Simulation summary

| Formula | Space group | System | experiment | Functional | Remark | Result |
|---|---|---|---|---|---|---|
| Al4 Cu1 Pt2 | R-3m, rhombohedral | - | - | HSE06 | doubtful: it includes the strain energy of another functional's geometry | energy of formation -0.90 eV/atom |
| Ag1 As1 S1 Se1 | R3m, rhombohedral | - | - | HSE06 | - | energy of formation -0.05 eV/atom |
| Fe2 Nb1 Ni8 | C2/m, monoclinic | - | - | PBEsol | - | volume 11.1 Å³/atom |
| CsNpAgS3 | Cmcm | - | - | LDA+SOC | - | net moment 0.42 μB/atom |
| In1 Pd3 Zn2 | P4/mmm, tetragonal | - | - | PBEsol | - | energy of formation -0.53 eV/atom |
| Cu3 Ti4 W1 | P4/mmm, tetragonal | - | - | MACE-MPA-0 (machine-learned potential) | without LO-TO splitting | top optical phonon 231 cm-1 |
| C3H6N8O6 | P-1, triclinic | under 2 GPa pressure | - | HSE06+D3(BJ) | - | calculated band gap 3.09 eV |
| Zn4TeSSe2 | Cm | -1.2% uniaxial strain along [010] | - | r2SCAN | - | energy relative to the unstrained cell 0.930 meV/atom; uniaxial stress, positive in tension -1.003 GPa |
| anti-CdI2-type Ti2O | - | - | - | HSE06 | - | density of states within about 0.2 eV of the Fermi level 0.227 states/eV per atom; mean Fermi velocity 6.009 10⁵ m/s |
| Li5 P1 S1 | P4/mmm, tetragonal | - | - | MS2 | - | mean electron mass 0.49 m_e |
| Cl1 Cs2 F3 Pd1 | Amm2, orthorhombic | - | - | vdW-DF2 | - | volume 27.3 Å³/atom |
| rock-salt TlCl | Fm-3m, cubic | - | TlCl (Pm-3m): volume 29.68 Å³/atom (diffraction) | HSE06 | - | volume 34.5 Å³/atom |
| Al5N2PAs2 | Imm2 | - | - | r2SCAN | - | density 3.475 g/cm³; mean distance to the nearest neighbour 2.090 Å; lattice constant a 3.585 Å; lattice constant b 18.59 Å; lattice constant c 4.929 Å; mean distance from the Al site to its first shell of neighbours 2.113 Å |
| F2 Li2 Pb2 S1 Te1 | P4mm, tetragonal | - | - | LDA | - | hole mass (harmonic mean over directions) 0.441 m_e |
| Nb1 Pd6 Ta1 | P-6m2, hexagonal | +2% equibiaxial strain in (11-20) | - | r2SCAN | - | density of states within about 0.2 eV of the Fermi level 0.483 states/eV per atom; energy relative to the unstrained cell 14.36 meV/atom; mean in-plane stress, positive in tension 7.411 GPa |
| Ca3 Cr1 N3 | Cmcm, orthorhombic | - | - | PBEsol+DMFT | - | largest lasting moment of a d shell in the paramagnet 0.857 μB; largest instantaneous moment of a d shell 1.830 μB; mass enhancement of the quasiparticles 2.760 |
| Cd5 S2 Se3 | I4/mmm, tetragonal | uniaxial [001] strain of -3.6%, laterally clamped | - | r2SCAN | - | energy relative to the unstrained cell 14.06 meV/atom; uniaxial stress, positive in tension -5.765 GPa |
| Al4 As4 S1 Zn1 | R3m, rhombohedral | -2.4% equibiaxial strain in (0001) | - | PBEsol | - | volume 21.4 Å³/atom |
| Ca1 Cl6 Pd1 | R-3m, rhombohedral | - | - | M05-2X | doubtful: the run may have ended in a false, metastable or unconverged electronic or spin state | calculated smallest direct gap 4.531 eV |
| Ga2 Hf5 O2 Zr1 | Amm2, orthorhombic | - | - | PBEsol | - | density of states within about 0.2 eV of the Fermi level 0.491 states/eV per atom |
| Ag2PdAu9 | C2/m | - | - | PBEsol | - | density 17.37 g/cm³; mean distance to the nearest neighbour 2.837 Å; lattice constant c 5.002 Å; β of the conventional cell 90.51 °; mean distance from the Pd site to its 12 nearest neighbours 2.859 Å |
| RhSn | P213 | at 4.5 GPa | RhSn (P213) at ambient pressure: volume 16.92 Å³/atom (diffraction) | r2SCAN | - | volume 16.7 Å³/atom |
| C3 F6 | P-1, triclinic | under 2 GPa pressure | - | rVV10 | - | volume 11.1 Å³/atom |
| Al1 Ga1 In1 Se3 | Cm, monoclinic | - | - | r2SCAN+D3(BJ) | - | density 4.708 g/cm³; mean distance to the nearest neighbour 2.469 Å; lattice constant a 16.85 Å; lattice constant b 3.835 Å; lattice constant c 10.08 Å; β of the conventional cell 103.8 ° |
| C8H6N2O2S4 | P-1, triclinic | - | - | r2SCAN+D3(BJ) | - | mean electron mass 0.99 m_e |
| Ga2 Pd1 Pt1 Zr2 | P-6m2, hexagonal | - | - | SevenNet-l3i5 (machine-learned potential) | without LO-TO splitting | top optical phonon 208 cm-1 |
| Be1 Mn1 Te2 | I-42d, tetragonal | - | - | LDA | - | energy of formation -0.02 eV/atom |
| Bi1 P1 Pt16 | C2/m, monoclinic | - | - | LDA | - | density of states within about 0.4 eV of the Fermi level 0.951 states/eV per atom |
| Li3 O4 V1 | P2/c, monoclinic | -1% [010] uniaxial strain | unstrained Li3 O4 V1 (Pmn21): optical gap 3.87 eV (single crystal, UV-visible transmission edge) | HSE06 | - | calculated smallest direct gap 3.874 eV; energy relative to the unstrained cell 0.522 meV/atom; uniaxial stress, positive in tension -1.699 GPa |
| As1 Na1 Sn1 | R-3m, rhombohedral | - | As1 Na1 Sn1 (P63mc): smallest direct gap 0.76 eV (powder, diffuse reflectance) | HSE06 | - | calculated smallest direct gap 0.588 eV |
| Se5 Sn4 Te3 Zn4 | Cm, monoclinic | - | - | rev-vdW-DF2 | - | energy of formation -0.36 eV/atom |
| As1 F6 K2 Rb1 | Fm-3m, cubic | - | - | HSE06 | - | volume 20.2 Å³/atom |